Calculated properties

- RbO3F [R3m]: WC (remark: without LO-TO splitting) highest zone-center phonon frequency 950 cm-1
- hexagonal Mo<sub>2</sub>CSi [No. 187]: DFT (PBEsol) lowest optical phonon at the zone centre (negative if imaginary) 190.8 cm⁻¹, resistivity from phonons at 300 K (in the basal plane) 25.78 μΩ cm, resistivity from phonons at 300 K (along c) 15.08 μΩ cm, electron-phonon coupling constant λ 0.330, electrons' mean free path at 300 K 7.372 nm
- wurtzite ZnO [P63mc], at 8 GPa: DFT (PBEsol) shear modulus (Hill average) 32.28 GPa, Young's modulus (Hill average) 91.43 GPa, elastic constant C11 227.0 GPa, elastic constant C12 166.1 GPa, elastic constant C13 152.4 GPa; vs measured: ZnO (P63mc) at ambient pressure: C13 105.1 GPa (single crystal, 300 K); ZnO (hexagonal, P63mc) at ambient pressure: shear modulus 45 GPa (293 K, polycrystal average from single-crystal data); ZnO (wurtzite, P63mc) at ambient pressure: Young's modulus 124 GPa, C11 208.8 GPa; ZnO (zincite, P63mc) at ambient pressure: C12 120 GPa (single crystal, 298 K)
- ceria (CeO<sub>2</sub>), at 2.5 GPa: DFT (PBEsol) volume 12.9 Å³/atom; vs measured: CeO2 (Fm-3m) at ambient pressure: volume 13.20 Å³/atom (diffraction)
- rhombohedral ZrVC [No. 160]: DFT (PBE) volume 14.0 Å³/atom
- cubic RuPtAgGa [No. 216], fixed RuPtAgAl cell: DFT (PBEsol) mean distance to the nearest neighbour 2.667 Å, mean distance from the Ga site to its 8 nearest neighbours 2.667 Å
- KLuS2 [R-3m]: DFT (PBE) mean electron effective mass 0.54 m_e
- tetragonal W<sub>7</sub>Ta [No. 115]: PET-MAD-S 1.6 (machine-learned potential) (remark: without LO-TO splitting) highest zone-center phonon frequency 248 cm-1
- cubic Ag<sub>2</sub>ZnGe [No. 216]: DFT (PBEsol) formation energy 0.15 eV/atom
- rorisite (CaFCl) [No. 129], under biaxial strain of -3% in the (001) plane: DFT (PBEsol) lowest optical phonon at the zone centre (negative if imaginary) 141.8 cm⁻¹, mean lattice thermal conductivity at 300 K 5.062 W/(m K), lattice thermal conductivity across the c axis at 300 K 6.342 W/(m K), lattice thermal conductivity along the c axis at 300 K 2.501 W/(m K), mean lattice thermal conductivity at 300 K with a single isotope of each element 5.143 W/(m K)
- rhombohedral SnP<sub>3</sub> [No. 166]: RPBE formation energy 0.00 eV/atom
- Heusler ScPd2Al [Fm-3m]: DFT (PBEsol) bulk modulus 146 GPa